{"compound": "YGaAl₂", "space_group": "P4/mmm", "method": "r2SCAN", "theoretical band gap [eV]": 0.00}
{"compound": "HgCd3In2As2S4", "space_group": "P1", "method": "HSEsol", "volume [Å³/atom]": 25.7}
{"compound": "RhPdP", "space_group": "F-43m", "system": "(331) surface", "method": "PBEsol", "surface energy [J/m2]": 1.32}
{"compound": "Cr2MoCN2", "space_group": "P63/mmc", "method": "r2SCAN", "shear modulus [GPa]": 169, "Young's modulus [GPa]": 420}
{"compound": "B₂O₃NH₃", "space_group": "R3", "method": "r2SCAN", "energy of formation [eV/atom]": -1.57}
{"compound": "LiGe₂SbTe₄", "space_group": "R3m", "system": "temperature: 600, bands: hse06, carriers: holes, doping: 19", "method": "perturbation theory (r²SCAN)", "electronic permittivity, as AMSET was given it": 27.9}
{"compound": "HgFe2O4", "space_group": "Fd-3m", "method": "r²SCAN+U", "bulk modulus [GPa]": 165}
{"compound": "Tl2NiAs4Se8", "space_group": "P-1", "method": "r²SCAN+rVV10", "net moment [μB/atom]": 0.00}
{"compound": "Cs₂PbGe", "space_group": "R3", "system": "(112̄3) surface plane", "method": "r2SCAN", "surface energy [J/m2]": 0.21}
{"compound": "Ba₂ScGaO₅", "space_group": "Imma", "method": "r2SCAN", "volume [Å³/atom]": 15.3}
{"compound": "CaZr2MoIn2", "space_group": "P4/mmm", "method": "PBEsol", "energy of formation [eV/atom]": -0.30}
{"compound": "Li₃CaPt₂SnBi", "space_group": "P4̄m2", "method": "r2SCAN", "density [g/cm³]": 8.81, "energy above competing phases [meV/atom]": 122, "cohesive energy [eV/atom]": 3.63, "states at Fermi level [per eV per atom]": 0.29}
{"compound": "delafossite CuRhO₂", "experiment": "band gap = 1.9 eV (3-layer polytype, powder, absorption edge in diffuse reflectance)", "method": "HSE06", "theoretical least direct gap [eV]": 3.01, "theoretical band gap with spin-orbit coupling [eV]": 2.28}
{"compound": "Sn₃GeSe₄", "space_group": "Pm", "method": "r²SCAN+rVV10", "volume [Å³/atom]": 26.3}
{"compound": "CsYAgTe₃", "space_group": "Cmcm", "system": "(010) surface plane", "method": "r²SCAN+rVV10", "work function [eV]": 2.87}
{"compound": "Nd2SmGa5O12", "space_group": "I41/acd", "method": "r2SCAN", "remark": "4f levels left out", "theoretical band gap [eV]": 3.88}